DFT results

We ran r2SCAN meta-GGA on chalcopyrite AlCuSe2 (remark: without LO-TO splitting) and found that its maximum zone-center phonon frequency (no LO-TO splitting) is 367 cm⁻¹.

We ran r2SCAN meta-GGA on Nb10CrRe in I4/mmm and found that its computed bandgap is 0.00 eV.

When hexagonal KLuO2 in P6_3/mmc, no. 194 is calculated with PET-OMAD-S (machine-learned potential) (remark: without LO-TO splitting), the maximum zone-center phonon frequency (no LO-TO splitting) is 496 cm⁻¹.

When tetragonal ClO3ScSr2 in P4/nmm, no. 129 is calculated with r2SCAN meta-GGA, the softest optical mode frequency at q = 0 (negative if unstable) is 54.81 cm⁻¹, the relative permittivity ε_r (electronic contribution, averaged over directions) is 3.568, the n_∞ (orientational average) is 1.889 and the birefringence n_∥ − n_⊥ relative to the optic axis is -0.010.

When hexagonal AgTi3 in P6_3/mmc, no. 194 is calculated with DFT (PBEsol), the average DOS within approximately ±0.4 eV of the Fermi level is 1.527 states/eV per atom and the max. Γ phonon freq. (computed cell) is 261.5 cm⁻¹.

When triclinic AgCuSe3SiTeZn in P1, no. 1 is calculated with PET-OMat-S (machine-learned potential), the bulk modulus K is 52 GPa.

When tetragonal HfInZr in P4/nmm, no. 129 (biaxially strained by -3.6% in the (110) plane, cell otherwise fixed) is calculated with PET-OMat-S (machine-learned potential), the softest optical mode frequency at q = 0 (negative if unstable) is 64.62 cm⁻¹.

When Cu4O3 in I41/amd is calculated with r2SCAN meta-GGA, the average DOS within approximately ±0.4 eV of the Fermi level is 0.172 states/eV per atom, the spin polarization near E_F is -7.53 % and the maximum site-projected spin moment is 0.627 μ_B. When it is measured, the ordered moment is 0.46 μB (for Cu, on Cu²⁺, the only magnetic site, by neutron diffraction, on a natural single crystal).

We ran r2SCAN meta-GGA on trigonal Ga2MgPt2Sc in P-3m1, no. 164 and found that its density ρ is 9.948 g/cm³, its average nearest-neighbor distance is 2.656 Å, its a-axis length is 4.365 Å, its unit-cell parameter c is 6.060 Å and its average nearest-neighbor distance at the 14-coordinate Mg site is 2.933 Å.

When BaRh2Sn in R-3m (+1.5% uniaxial strain along [0001]) is calculated with DFT-LDA, the average DOS within approximately ±0.2 eV of the Fermi level is 0.732 states/eV per atom and the average band velocity magnitude at E_F is 4.143 10⁵ m/s.

When WRuNi2 in I-4m2 is calculated with TASK, the average DOS within approximately ±0.2 eV of the Fermi level is 0.744 states/eV per atom and the average band velocity magnitude at E_F is 3.207 10⁵ m/s.

When tetragonal CaNiPb in P4/nmm, no. 129 is calculated with WC, the softest optical mode frequency at q = 0 (negative if unstable) is 42.85 cm⁻¹.

When tetragonal CuPPd in P4/nmm, no. 129 is calculated with PBEsol+DMFT, the maximum dynamically screened moment of a d shell in the paramagnetic state is 0.030 μ_B, the max. instantaneous d moment is 0.776 μ_B and the mass enhancement m*/m is 1.028.

We ran PBEsol+DMFT on Ba2MnTeO6 in Fm-3m (+1.5% biaxial strain in the (001) plane) (remark: not the ground state) and found that its maximum dynamically screened moment of a d shell in the paramagnetic state is 4.811 μ_B and its max. instantaneous d moment is 4.831 μ_B.

We ran PET-MAD-S 1.6 (machine-learned potential) on LaAuCdSb2 in P3m1 (on the lattice of LaAuZnSb2) (remark: without LO-TO splitting) and found that its maximum zone-center phonon frequency (no LO-TO splitting) is 176 cm⁻¹.

When cubic NiP4Ru4Zn3 in P-43m, no. 215 is calculated with PBEsol+DMFT, the maximum dynamically screened moment of a d shell in the paramagnetic state is 0.100 μ_B, the max. instantaneous d moment is 1.458 μ_B and the mass enhancement m*/m is 1.160.

We ran DFT (PBEsol) on cubic ordered InSb0.75As0.25 in Pm-3m, no. 221 and found that its average DOS within approximately ±0.4 eV of the Fermi level is 0.564 states/eV per atom and its max. Γ phonon freq. (computed cell) is 145.0 cm⁻¹.

When rhombohedral Ni3O6Pt in R3, no. 146 (biaxially strained by +3% in the (0001) plane, cell otherwise fixed) is calculated with r2SCAN meta-GGA, the maximum site-projected spin moment is 1.626 μ_B, the strain-induced change in total energy is 26.65 meV atom⁻¹ and the mean biaxial stress (tension positive) is 13.76 GPa.

We ran PET-OMAD-S (machine-learned potential) on hexagonal Cu3Pt in P6_3/mmc, no. 194 and found that its bulk modulus K is 188 GPa.

When rhombohedral Bi2Cs2K2Zn in R-3m, no. 166 is calculated with SevenNet-0 (machine-learned potential), the heat of formation is -0.33 eV/atom.

We ran HSE06 hybrid DFT on KNa2PO3S in Cm (-1.5% biaxial strain in the (001) plane) and found that its computed E_g (direct) is 5.783 eV.

We ran SevenNet-0 (machine-learned potential) on rhombohedral IrO12Sm6 in R-3, no. 148 and found that its softest optical mode frequency at q = 0 (negative if unstable) is 81.96 cm⁻¹.

When cubic Rh7Ti in Fm-3m, no. 225 (+1% (001) biaxial strain) is calculated with DFT-LDA, the average DOS within approximately ±0.2 eV of the Fermi level is 0.844 states/eV per atom, the strain-induced change in total energy is 3.758 meV atom⁻¹ and the mean biaxial stress (tension positive) is 4.539 GPa.

When rhombohedral CdN2Sn in R-3m, no. 166 is calculated with AM05, the atomic volume is 12.7 Å³/atom.

When monoclinic CuLaS3Sn in P2_1/m, no. 11 (+2% (001) biaxial strain) is calculated with CHGNet 0.3.0 (machine-learned potential), the strain-induced change in total energy is 1.739 meV atom⁻¹ and the mean biaxial stress (tension positive) is 0.588 GPa.

When NiIr3 in Pm-3m is calculated with DFT-LDA, the elastic tensor component C44 is 202.4 GPa, the maximum site-projected spin moment is 0.518 μ_B, the ν (Hill average) is 0.294, the longitudinal wave velocity of the polycrystalline aggregate is 5.401 km/s, the polycrystalline transverse sound velocity is 2.915 km/s and the Debye temperature from elastic wave velocities is 409.9 K.

When rhombohedral MgSeSrTe in R3m, no. 160 is calculated with r2SCAN meta-GGA, the average electron effective mass is 0.40 m0.

We ran DFT (PBEsol) on tetragonal Au5GeSb in P4/mmm, no. 123 and found that its average DOS within approximately ±0.2 eV of the Fermi level is 0.246 states/eV per atom, its VRH shear modulus G is 19.45 GPa, its Hill-averaged Young's modulus is 55.43 GPa, its elastic tensor component C11 is 143.6 GPa, its elastic tensor component C12 is 101.0 GPa and its elastic tensor component C13 is 115.8 GPa.

When monoclinic K2O3Pd in C2/m, no. 12 is calculated with r2SCAN+rVV10, the computed bandgap is 0.89 eV.

When monoclinic Cl4PbTl2 in C2/m, no. 12 is calculated with DFT (PBEsol), the avg. distance from Cl to its 4 NNs is 3.054 Å.

When PbZnS2 in Pmn21 (at 1 GPa) is calculated with rVV10, the atomic volume is 25.1 Å³/atom.

When cubic NiScSn in F-43m, no. 216 is calculated with MACE-MPA-0 (machine-learned potential), the atomic volume is 19.7 Å³/atom. Measurements on NiScSn (Pnma) find a volume of 18.03 Å³/atom (diffraction).